Simulation summary

Task: estimate the r2SCAN meta-GGA result for antifluorite Rb2S [Fm-3m].
Answer: total magnetic moment per atom 0.00 μB per atom

Q: What does r2SCAN meta-GGA give for AgAl8 [P-3m1, no. 164]?
A: The modulus of rigidity is 46 GPa and the elastic modulus is 119 GPa.

Task: estimate the r2SCAN meta-GGA result for Zr5S2 [C2/c, no. 15].
Answer: mean atomic volume 19.6 Å³ per atom

Task: estimate the r²SCAN, from the optical spectrum result for CaNi5 [P6/mmm, no. 191].
Answer: free-carrier plasma frequency ω_p 4.48 eV

Task: estimate the r2SCAN meta-GGA result for Mo7B3 [P63mc].
Answer: bulk modulus B 290 GPa

Task: estimate the r²SCAN+U result for SrCrO(BO3) [Pnma, no. 62].
Answer: modulus of rigidity 68 GPa and elastic modulus 174 GPa

Task: estimate the r²SCAN+rVV10 result for Ni2RhS4 [Imma, no. 74].
Answer: formation energy -0.56 eV/atom

Experimentally, BaGe2 (Pnma) has a band gap of 1.0 eV (orthorhombic).
Task: estimate the HSE06 hybrid DFT result for BaGe2 [Pnma].
Answer: calculated E_g^dir 1.07 eV

Q: What does r2SCAN meta-GGA give for CsSbSe2 [P2_1/c, no. 14]?
A: The total magnetic moment per atom is 0.00 μB per atom.

Task: estimate the r2SCAN meta-GGA result for NiPdTe [Pnma, no. 62].
Answer: mass per unit volume 9.75 g/cm3, energy above the convex hull of competing phases 28 meV atom⁻¹, cohesive energy (E_coh) 3.91 eV/atom and density of states at the Fermi energy 0.48 per eV per atom

Task: estimate the DFT (PBEsol) result for YCrB4 [Pbam, no. 55].
Answer: largest atom-resolved magnetic moment 0.73 Bohr magnetons, spontaneous magnetization 0.00 T and energy of the lowest non-ferromagnetic order relative to the ferromagnetic state -20 meV per magnetic atom

Q: What does r2SCAN meta-GGA give for chalcopyrite CuBSe2 [I-42d]?
A: The lattice thermal conductivity κ_a at room temperature from r2SCAN BTE calculations is 6.92 W m-1 K-1, the κ_ph(300 K) parallel to b from the Peierls–Boltzmann equation at the r²SCAN level is 6.92 W m-1 K-1, the r2SCAN BTE lattice thermal conductivity along c at room temperature is 7.93 W m-1 K-1, the MFP below which phonons contribute 50% of κ_lat at room temperature (r²SCAN, BTE) is 100.3 nm, the isotopically pure average lattice thermal conductivity at room temperature (r2SCAN, BTE) is 7.52 W m-1 K-1 and the four-phonon contribution to the total scattering rate of heat-carrying phonons at room temperature (BTE, r2SCAN) is 6.5 %.

Task: estimate the r2SCAN meta-GGA result for NiNbO4 [I4_1md, no. 109].
Answer: largest atom-resolved magnetic moment 0.95 Bohr magnetons, spontaneous magnetization 0.18 T and energy of the lowest non-ferromagnetic order relative to the ferromagnetic state 22 meV per magnetic atom

Task: estimate the r2SCAN meta-GGA result for Yb3PbO [Pm-3m].
Answer: total magnetic moment per atom 0.00 μB per atom

Measurements on FeIr3 (Pm-3m) find a density of 19.3 g/cm³ (chengdeite, X-ray density).
Task: estimate the r2SCAN meta-GGA result for FeIr3 [Pm-3m, no. 221].
Answer: mass per unit volume 19.05 g/cm3, energy above the convex hull of competing phases 31 meV atom⁻¹, cohesive energy (E_coh) 6.59 eV/atom and density of states at the Fermi energy 0.93 per eV per atom

Measurements on La3Au3Sb4 (I-43d) find a smallest direct gap of 0.7 eV (polycrystal, optical reflectivity).
Q: What does HSE06 hybrid DFT give for La3Au3Sb4 [I-43d, no. 220]?
A: The calculated E_g^dir is 1.02 eV.

Q: What does r2SCAN meta-GGA give for CaLaCrMoO6 [Pc]?
A: The total magnetic moment per atom is 0.10 μB per atom.

Task: estimate the PBE0, of the electrons alone, at long wavelengths result for SrLu2O4 [Cmcm, no. 63].
Answer: birefringence 0.071 and index of refraction (n) 1.920

Task: estimate the r²SCAN+rVV10 result for Cu2GeTe2Se [Imm2, no. 44].
Answer: formation energy -0.14 eV/atom

Task: estimate the r2SCAN meta-GGA result for Cu5Au4Al [P-1].
Answer: transport spin polarization (negative if minority spins dominate) 0.00 %, ω_p,min over all directions 6.85 eV, maximum directional plasma frequency ω_p,max 7.87 eV, resistivity scaling figure of merit ρ_0 × λ 9.7 10⁻¹⁶ Ω m², resistivity–mean free path product along the most favorable axis 8.6 10⁻¹⁶ Ω m² and ρ_0λ along the worst transport axis 10.9 10⁻¹⁶ Ω m²

Task: estimate the AMSET without the carriers' screening of phonons (r²SCAN's bands fitted to HSE06's, with spin-orbit coupling) result for kesterite Cu2ZnGeS4 (temperature: 600, bands: hse06, carriers: electrons, doping: 19).
Answer: thermoelectric power from AMSET for 10¹⁹ electrons/cm³ at 600 K -213 μV K⁻¹, maximum n-type power factor at 600 K (AMSET) 7.7 μW/(cm K²), peak n-type thermoelectric power factor S²σ at 600 K along the most favorable axis, from AMSET 8.6 μW/(cm K²), n-type power factor anisotropy at 600 K (AMSET, best-axis peak over worst-axis value at the same doping) 1.5 and maximum figure of merit zT under electron doping at 600 K using an assumed lattice thermal conductivity 0.34

Q: What does r2SCAN meta-GGA give for the (001) surface of W3Si4 [I4/mmm]?
A: The E_surf is 2.61 J/m².

Task: estimate the r2SCAN meta-GGA result for delta′-Ti2N.
Answer: α_V/3 at room temperature (r2SCAN, full QHA) 5.1 ppm/°C and proportion of the positive part of the thermal expansion coefficient α at room temperature cancelled by phonons with Grüneisen parameter γ < 0, from the r2SCAN functional 1 %

Q: What does PBEsol, with HSE06's band energies give for CaAs2O6 [P-31m, no. 162]?
A: The μ(m*_DOS/m_0)^(3/2) for electrons is 28 cm² V⁻¹ s⁻¹ and the mobility of electrons parallel to the crystallographic c axis is 60 cm² V⁻¹ s⁻¹.